When tetragonal magnesium zinc oxide (MgZn2O3) (space group I-4m2, no. 119) is calculated with DFT (PBE), the theoretical energy gap is 1.5 eV. As measured, MgZn2O3 (alloy, P63mc) has a band gap of 3.99 eV (film, optical transmission).
When tetragonal Li2CN2 (space group I4/mmm, no. 139) (at 6 GPa) is calculated with rSCAN, the mean atomic volume is 11 Å³ per atom. Experimentally, Li2CN2 (I4/mmm) at ambient pressure has a volume of 11.78 Å³/atom (diffraction).
We ran DFT (PBE) on cubic TiAl2 intermetallic (space group Fm-3m, no. 225) and found that its theoretical energy gap is 0.0 eV.
We ran DFT (r2SCAN) on hcp Zn (space group P63/mmc, no. 194) (+1.5% biaxial strain in the (11-20) plane) and found that its bulk resistivity at room temperature is 11 micro-ohm cm. In the lab, unstrained Zn (hcp, P63/mmc) shows a resistivity of 5.92 μΩ cm (293 K).
When tetragonal ordered ZnS0.5Te0.5 (space group P-4m2, no. 115) is calculated with HSE06@PBE, the theoretical energy gap is 1.8 eV. Measurements on ZnS0.5Te0.5 (alloy) find a band gap of 2.36 eV.
We ran DFT (PBE) on rhombohedral AlBN2 (space group R3m, no. 160) (-2% biaxial strain in the (11-20) plane) and found that its ΔE vs. the undeformed cell is 12.39 meV per atom and its mean in-plane stress σ∥ (positive = tensile) is -11.59 GPa.
When tetragonal rutile SnO2 (started as rutile) is calculated with DFT (PBEsol), the incompressibility is 192 GPa. In the lab, it shows a bulk modulus of 212.3 GPa (adiabatic).
When tetragonal RuIrCuPt intermetallic (space group P4mm, no. 99) is calculated with DFT (PBE), the mean atomic volume is 14 Å³ per atom.
We ran r2SCAN+D3(BJ)-ATM on trigonal HfAlCN (space group P3m1, no. 156) and found that its reciprocal of the direction-averaged inverse hole effective mass is 0.292 m_e.
We ran GFN1-xTB (tight binding) on diamond (C) (-0.8% biaxial strain in the (001) plane) and found that its mean atomic volume is 5 Å³ per atom. In the lab, unstrained C (Fd-3m) shows a volume of 5.67 Å³/atom (293 K, diffraction).
We ran DFT (PBEsol) on AlScIn2N4 (space group R3m) and found that its static dielectric constant κ is 35.
When zinc-blende CdTe (space group F-43m) (+1% biaxial strain in the (001) plane) is calculated with PET-MAD-S 1.6 (machine-learned potential), the mean atomic volume is 35 Å³ per atom. In experiments on unstrained CdTe (F-43m), the volume is 34.01 Å³/atom (diffraction).
When rhombohedral ordered Sc0.5In0.5N (space group R-3m, no. 166) is calculated with MACE-MPA-0 (machine-learned potential), the G_VRH is 93.87 GPa, the E_Hill is 235.1 GPa, the elastic constant C11 is 338.1 GPa, the elastic constant C12 is 111.2 GPa, the elastic constant C13 is 72.12 GPa and the elastic constant C33 is 257.2 GPa.
We ran DFT (PBEsol) on cubic LaIn3 intermetallic (space group Pm-3m, no. 221) and found that its mean atomic volume is 26 Å³ per atom.
When trigonal ordered Sn0.5Ge0.5 (space group P-3m1, no. 164) is calculated with GFN1-xTB (tight binding), the mean atomic volume is 29 Å³ per atom.
We ran DFT-LDA on Ti2CSn MAX phase (space group P63/mmc, no. 194) (-1% uniaxial strain along [0001]) and found that its mean density of states in a window of roughly ±0.2 eV centred on EF is 0.439 states/eV per atom, its ΔE vs. the undeformed cell is 1.213 meV per atom and its uniaxial tensile stress (negative in compression) is -2.590 GPa.
We ran DFT (PBEsol) on B2 TiRu (space group Pm-3m) and found that its elastic constant C44 is 94.66 GPa, its Voigt-Reuss-Hill Poisson ratio ν_VRH is 0.285, its longitudinal sound speed in the polycrystalline material is 6.686 km s⁻¹, its vt (polycrystal) is 3.664 km s⁻¹ and its Debye characteristic temperature from elastic data is 503.3 K.
When tetragonal AlBAs2 (space group P-4m2, no. 115) is calculated with DFT (PBEsol), the Debye characteristic temperature from elastic data is 476.3 K.
We ran DFT (PBEsol) on trigonal GaBP2 (space group P3m1, no. 156) (+2% biaxial strain in the (0001) plane) and found that its elastic constant C33 is 292.1 GPa, its elastic constant C44 is 64.74 GPa, its ΔE vs. the undeformed cell is 9.153 meV per atom, its mean in-plane stress σ∥ (positive = tensile) is 4.850 GPa, its Voigt-Reuss-Hill Poisson ratio ν_VRH is 0.190 and its longitudinal sound speed in the polycrystalline material is 7.377 km s⁻¹.
When Al2GaN3 (space group Immm) is calculated with DFT (PBEsol), the formation energy is -1.0 eV/atom.
When rock-salt HfC (space group Fm-3m, no. 225) (+3% shear strain between [001] and [110]) is calculated with DFT (PBEsol), the average nearest-neighbour interatomic distance is 2.304 angstrom, the smallest first-neighbour distance of hafnium is 2.304 angstrom and the d_max from Hf to its first coordination shell is 2.304 angstrom.
We ran DFT (PBE) on hcp Re (space group P63/mmc) (at 6 GPa) (remark: without LO-TO splitting) and found that its maximum zone-center phonon frequency (no LO-TO splitting) is 115 1/cm.
We ran SevenNet-l3i5 (machine-learned potential) on face-centered cubic Au and found that its mean atomic volume is 18 Å³ per atom. In the lab, it shows a volume of 16.96 Å³/atom (diffraction).
We ran PET-MAD-S 1.6 (machine-learned potential) on trigonal ordered Mg0.5Zn0.5Se (space group P3m1, no. 156) and found that its mean atomic volume is 25 Å³ per atom.